DFT results

Compound & Space group & System & Functional & Remark & Theoretical smallest direct gap [eV] & observed \\
\hline
YSc$_{2}$AlN$_{4}$ & Cmmm, No. 65 & - & r²SCAN & - & 0.635 & - \\
zinc-blende gallium arsenide & F$\bar{4}$3m, No. 216 & (111) in-plane biaxial strain of +1.5% & GW (G0W0@PBE) & - & 0.627 & unstrained GaAs (ZnS type, F-43m): band gap 1.35 eV (298 K) \\
O3-NaRhO$_{2}$ & R$\bar{3}$m, No. 166 & - & PW91 & - & 1.462 & band gap 1.8 eV (298 K, UV-vis diffuse reflectance) \\
MgCdS$_{2}$ & P3m1, No. 156 & uniaxial ε_[0001] = +3%, ε$_{⊥}$ = 0 & GGA-PBEsol & - & 1.761 & - \\
zinc-blende boron phosphide & - & (001) in-plane biaxial strain of -2.4% & GW (G0W0@PBE) & - & 4.198 & BP (F-43m): smallest direct gap 4.25 eV (film, photo- and electroreflectance) \\
wurtzite AlN & P63mc & -0.75% uniaxial strain along [11-20] & PBE+D3 & - & 4.508 & unstrained AlN (2H, P63mc): band gap 6.2 eV (direct) \\
ThCr2Si2-type BaCu$_{2}$S$_{2}$ & - & (001) in-plane biaxial strain of -3% & GGA-PBEsol & - & 0.207 & unstrained BaCu2S2 (α, Pnma): band gap 2.3 eV \\
sodium yttrium sulfide (NaYS$_{2}$) & R$\bar{3}$m, No. 166 & - & GW (G0W0@PBE) & - & 4.547 & - \\
RbO$_{3}$Cl & R3m, No. 160 & - & GGA-PBEsol & - & 5.130 & - \\
defect chalcopyrite cadmium thiogallate & I$\bar{4}$, No. 82 & - & HSE03 & - & 3.183 & smallest direct gap 3.25 eV (thiogallate, 300 K, forbidden transition, optical) \\
zinc silicon nitride (ZnSiN$_{2}$) & R3m, No. 160 & (0001)-plane biaxial strain: -4.5%, cell clamped out of plane & HSE06@PBE & - & 2.693 & - \\
NaNCO & R3m, No. 160 & P = 2.5 GPa & PW91 & - & 4.757 & - \\
wurtzite gallium nitride & P6$_{3}$mc, No. 186 & constrained to the AlN lattice & revTPSS & - & 2.317 & unstrained GaN (hexagonal, P63mc): band gap 3.4 eV \\
anatase (titanium dioxide) & - & - & HSE & - & 3.910 & smallest direct gap 3.5 eV (anatase) \\
ceria (CeO$_{2}$) & Fm$\bar{3}$m, No. 225 & (001) in-plane biaxial strain of +2% & r²SCAN & - & 2.104 & unstrained CeO2 (cubic fluorite, Fm-3m): smallest direct gap 3.27 eV (powder, UV-vis absorption) \\
In$_{2}$GaN$_{3}$ & P$\bar{3}$m1, No. 164 & constrained to the Sc$_{2}$GaN$_{3}$ lattice & HSE & - & 2.370 & - \\
germanium dioxide (GeO$_{2}$) & I4$_{1}$/amd, No. 141 & - & GW (G0W0@PBE) & - & 5.170 & GeO2 (rutile, P42/mnm): band gap 4.68 eV \\
B3 beryllium selenide & - & uniaxial [111] strain of -0.75% & GW (G0W0@PBE) & - & 5.788 & unstrained BeSe (zincblende, F-43m): smallest direct gap 5.5 eV (direct gap at zone centre) \\
CdCl2-type cadmium bromide & - & (0001) in-plane biaxial strain of +2.4% & LDA (VWN) & - & 2.308 & unstrained CdBr2 (R-3m): band gap 4.5 eV \\
zinc-blende SiGe & F$\bar{4}$3m, No. 216 & (001) in-plane biaxial strain of -2.4% & GW (G0W0@PBE) & - & 2.675 & - \\
B1 barium selenide & - & uniaxial [111] strain of -3% & GW (G0W0@PBE) & - & 3.196 & unstrained BaSe (NaCl structure, Fm-3m): smallest direct gap 3.66 eV (2 K, at X) \\
zirconium germanate (ZrGeO$_{4}$) & I4$_{1}$/a, No. 88 & - & SCAN & - & 4.621 & - \\
fluorite-type SrCl2 & Fm-3m & +3% biaxial strain in the (001) plane & HSE06@PBE & - & 6.598 & unstrained SrCl2 (Fm-3m): band gap 7.5 eV \\
NaCl-type strontium oxide & - & - & GW (G0W0@PBE) & - & 5.044 & smallest direct gap 5.79 eV (NaCl structure, 2 K, at X) \\
SrMg2N2 & P-3m1 & - & r2SCAN+D4 & - & 2.446 & - \\
Li$_{2}$CaPbO$_{4}$ & I$\bar{4}$2m, No. 121 & - & r²SCAN & - & 2.186 & - \\
layered lithium niobite & - & (0001) in-plane biaxial strain of -0.75% & GW (G0W0@PBE) & - & 2.510 & - \\
TiSiC2 & P3m1 & +2% uniaxial strain along [1-100] & revPBE & doubtful: the k-points may have missed a band edge, or a crossing of bands & 1.121 & - \\
half-Heusler TiNiGe & F-43m & - & vdW-DF2 & - & 1.310 & - \\
rock-salt magnesium sulfide & - & - & GW (G0W0@PBE) & - & 5.274 & - \\
antifluorite lithium telluride & - & uniaxial [111] strain of +1.2% & HSE & - & 3.921 & - \\
α-Zr$_{2}$N$_{2}$S & - & - & HSE03 & - & 2.419 & - \\